Calculated properties

Within PET-OMat-S (machine-learned potential), hexagonal Sc-Rh-Al-Sn compound Sc₃RhAl₃Sn₂ [P-62m] is found to have a formation energy per atom of -0.71 eV per atom.
diamond (carbon) (-1.2% [111] uniaxial strain) was studied in MACE-MPA-0 (machine-learned potential), where its mean atomic volume equals 5.7 A^3/atom. As measured, unstrained C (Fd-3m) has a volume of 5.67 Å³/atom (diffraction).
tetragonal hafnium molybdenum nitride HfMoN [P4/nmm] was studied in DFT-PBEsol, where its mean atomic volume equals 12.9 A^3/atom.
La2Cl3I3 [P-6] was studied in DFT-PBEsol, where its C13 equals 27.88 GPa, its C33 equals 58.93 GPa, its C44 equals 22.14 GPa, its Poisson's ratio (Voigt–Reuss–Hill average) equals 0.276, its polycrystalline P-wave velocity equals 3.246 km s⁻¹ and its S-wave velocity of the polycrystalline material equals 1.804 km s⁻¹.
orthorhombic strontium calcium oxide SrCaO₂ [Pnma] was studied in DFT-PBEsol, where its total (electronic + ionic) dielectric constant equals 17.1.
Within DFT-HSE06, Cu2Tl2Se3S [C2] (at 4 GPa) is found to have a calculated band gap Eg of 0.15 eV.
hexagonal potassium silver fluoride KAgF₂ [P6₃/mmc] ((11-20) biaxial strain, ε = -3%) was studied in DD-PBE0, where its calculated band gap Eg equals 5.84 eV.
Within DFT-HSE06, orthorhombic Ru-In compound RuIn₂ [Fddd] (under 3 GPa) (remark: without LO-TO splitting) is found to have a maximum zone-center phonon frequency (no LO-TO splitting) of 236 cm⁻¹.
Within DFT-HSE06, monoclinic indium tin iodide In₂SnI₄ [C2/m] (under 0.5 GPa) is found to have a calculated minimum direct band gap of 1.489 eV.
trigonal scandium yttrium aluminum nitride Sc₂YAl₃N₆ [P3m1] was studied in DD-RSH-CAM, where its calculated minimum direct band gap equals 2.722 eV.
cubic Fe-Ir compound FeIr₇ [Fm-3m] was studied in DFT-r2SCAN (remark: not the ground state), where its spin polarisation near the Fermi level equals -0.82 % and its maximum local spin moment equals 3.502 μ_B.
Within BLYP, zinc-blende BP [F-43m] (-2% uniaxial strain along [110]) is found to have a mean atomic volume of 11.9 A^3/atom. In experiments on unstrained BP (F-43m), the volume is 11.77 Å³/atom (diffraction).
Within DFT-r2SCAN, fluorite-type platinum dialuminide [Fm-3m] (-3.6% [001] uniaxial strain, lateral dimensions fixed) is found to have an average nearest-neighbour interatomic distance of 2.526 angstrom, a shortest center-to-vertex distance in the Pt coordination polyhedron of 2.526 angstrom and a longest Pt bond length in the first coordination shell of 2.526 angstrom.
Within SCAN, fluorite-type magnesium hydride (remark: doubtful: it includes the strain energy of another functional's geometry) is found to have a formation energy per atom of -0.17 eV per atom. Experiment gives MgH2 (rutile, P42/mnm) a formation enthalpy of -75.3 kJ/mol.
Within DFT-r2SCAN, α-calcium fluoride (shear strain of +2.25% between the [110] and [001] directions) is found to have a calculated minimum direct band gap of 8.280 eV. In the lab, unstrained CaF2 (Fm-3m) shows a smallest direct gap of 12.1 eV (far-UV reflectance).
cubic sodium calcium cadmium phosphide NaCaCdP [F-43m] was studied in DFT-HSE06, where its calculated band gap Eg equals 0.16 eV.
tetragonal In-Au-Al compound InAu₅Al [P4/mmm] was studied in DFT-HSE06, where its density of states within about 0.2 eV of the Fermi energy equals 0.256 states/eV per atom.
tetragonal barium indate (Ba₂In₂O₅) [P4/mmm] was studied in MACE-MPA-0 (machine-learned potential), where its G_VRH equals 32.76 GPa, its VRH Young's modulus equals 88.06 GPa, its C11 equals 141.1 GPa, its C12 equals 123.8 GPa, its C13 equals 52.59 GPa and its C33 equals 128.7 GPa.
Ca4SeTe3 [Cmmm] was studied in DFT-PBEsol, where its S-wave velocity of the polycrystalline material equals 2.506 km s⁻¹ and its Debye temperature from elastic wave velocities equals 267.2 K.
Within MS1, orthorhombic germanium(IV) sulfide (GeS₂) [Pnnm] is found to have a calculated band gap Eg of 0.48 eV. As measured, GeS2 (amorphous) has an optical gap of 3.2 eV (298 K, approximate).
Within BEEF-vdW, tetragonal Hf-Co-Ag compound HfCo₂Ag [P4/mmm] is found to have a net spin moment of 0.21 μ_B/atom.
Within DFT-HSE06, Pd2AlSn3 [Pn-3m] is found to have a mean atomic volume of 21.1 A^3/atom.
Within r²SCAN+D3(BJ), yellow mercury(II) iodide [Cmc2₁] (under 0.5 GPa) is found to have a lowest zone-centre optic mode frequency (negative when imaginary) of 12.52 cm⁻¹.
Within DFT-PBEsol, tetragonal potassium gallium hydride K₂GaH₅ [P4/mmm] is found to have a mean atomic volume of 14.9 A^3/atom.
Within DFT-r2SCAN, rhombohedral In₅As₄Sb [R3m] (-0.75% [11-20] uniaxial strain) is found to have a c-axis length of 53.80 angstrom, a crystallographic density Dx of 5.560 g/cm3, an average nearest-neighbour interatomic distance of 2.659 angstrom, a shortest center-to-vertex distance in the In coordination polyhedron of 2.634 angstrom, a longest In bond length in the first coordination shell of 2.831 angstrom and a ⟨ε⊥⟩ of 0.226 %.
Within SevenNet-0+D3(BJ) (machine-learned potential), monoclinic SrZnB₂O₅ [C2] is found to have a mean atomic volume of 11.9 A^3/atom.
Within DFT-r2SCAN, monoclinic Ca-Mn-Bi compound CaMn₂Bi₂ [P2₁/m] (remark: not the ground state; doubtful) is found to have a lowest zone-centre optic mode frequency (negative when imaginary) of 38.09 cm⁻¹.
Within vdW-DF2, rhombohedral indium gallium nitride InGaN₂ [R3m] is found to have a calculated minimum direct band gap of 0.296 eV. Experiment gives In0.5Ga0.5N (alloy, wurtzite, P63mc) a band gap of 1.75 eV (film, 295 K, optical absorption).
Within DFT-PBEsol, monoclinic Sr₃PN [Cm] is found to have a harmonic mean of the directional hole effective masses of 0.965 mₑ and a highest Γ-point phonon frequency of the simulation cell of 369.1 cm⁻¹.
tetragonal rubidium cesium technetium oxide Rb₂CsTcO₄ [I-4] was studied in MACE-MPA-0 (machine-learned potential), where its lowest zone-centre optic mode frequency (negative when imaginary) equals 47.95 cm⁻¹.
Within TASK, tetragonal Al₃P₂As [I-4m2] is found to have a harmonic mean of the directional hole effective masses of 0.355 mₑ.
hexagonal silver copper aluminum oxide AgCuAl₂O₄ [P-6m2] ((0001) biaxial strain, ε = +1%) was studied in DFT-r2SCAN, where its calculated minimum direct band gap equals 2.317 eV.